- In2BNAs2 in Cm, on the lattice of In2BNP2: DFT-r2SCAN calculated bandgap energy 0.00 eV
- GaAl3N4 in P-4m2, +1% biaxial strain in the (100) plane: GW (G₀W₀@r2SCAN) calculated bandgap energy 4.62 eV [lab value: Al0.75Ga0.25N (alloy, wurtzite, P63mc): band gap 5.25 eV (film, 300 K, deep-UV photoluminescence)]